Computed values

When Tl5PbSi3 (P21/m, No. 11) is calculated with r2SCAN meta-GGA, the formation energy per atom is 0.0 eV atom⁻¹. We ran HSE06 with spin-orbit coupling on InSbTe (R-3m, No. 166) and found that its energy gap Eg from HSE06 with spin-orbit interaction is 0.00 eV and its E_inv (HSE06, negative for inverted bands) is -0.39 eV. When MgTi2Te4 (Fd-3m, No. 227) is calculated with r²SCAN+rVV10, the mass density is 5.13 g/cc, the energy relative to competing phases is 73 meV/atom, the cohesion energy is 3.94 eV atom⁻¹ and the N(EF) is 0.35 per eV per atom. When RbKLiAlF6 (Pnma, No. 62) is calculated with r2SCAN meta-GGA, the modulus of rigidity is 22 GPa and the Young's modulus (Y) is 58 GPa. We ran r2SCAN meta-GGA on MgHgSi2P4 (I-4, No. 82) and found that its cell volume per atom is 21 Å3/atom. Experimentally, B2S3 (P21/c) has a volume of 20.04 Å³/atom (diffraction). We ran r2SCAN meta-GGA on boron trisulfide (I213, No. 199) and found that its cell volume per atom is 22 Å3/atom. We ran r2SCAN meta-GGA on SmAgUO5 (P21/c, No. 14) and found that its formation energy per atom is -2.9 eV atom⁻¹. We ran r²SCAN+rVV10 on NbPdS3 (C2/m) and found that its mass density is 4.92 g/cc, its energy relative to competing phases is 48 meV/atom, its cohesion energy is 4.97 eV atom⁻¹ and its N(EF) is 0.28 per eV per atom. We ran r2SCAN meta-GGA on Pt2CoGa (I4/mmm) and found that its mass density is 15.44 g/cc, its energy relative to competing phases is 2 meV/atom, its cohesion energy is 5.18 eV atom⁻¹ and its N(EF) is 0.25 per eV per atom. When Sc7Zr2S11 (P-1, No. 2) is calculated with r2SCAN meta-GGA, the modulus of rigidity is 60 GPa and the Young's modulus (Y) is 148 GPa. When CrCoIrPdPtZn3 (P4mm) is calculated with r2SCAN meta-GGA, the maximum magnetic moment on an individual atom is 2.80 μB, the saturation magnetic polarisation Js is 0.20 T, the spin polarization ratio at the Fermi energy (absolute value) is 15 % and the min(E_non-FM) − EFM is -72 meV per magnetic atom. When LiAgFeNbO5 (C2, No. 5) is calculated with r2SCAN meta-GGA, the formation energy per atom is -2.0 eV atom⁻¹. When Zn3GeO5 (Cc, No. 9) is calculated with r2SCAN meta-GGA, the magnetization M is 0.0 μ_B/atom. We ran a test of r²SCAN's magnetic order (no splitting calculated) on NaCrTe2 (P63mc, No. 186) and found that its average altermagnetic spin splitting (HSE06) is 0.000 eV. When TiO2 (anatase, I41/amd) is measured, the formation enthalpy is -224.6 kcal/mol (298 K). We ran r²SCAN+U+rVV10 on anatase titanium(IV) oxide (spin-restricted) and found that its formation energy per atom is -3.3 eV atom⁻¹. When Sc2TiO5 (Cmcm) is calculated with r²SCAN+U, the mass density is 3.61 g/cc.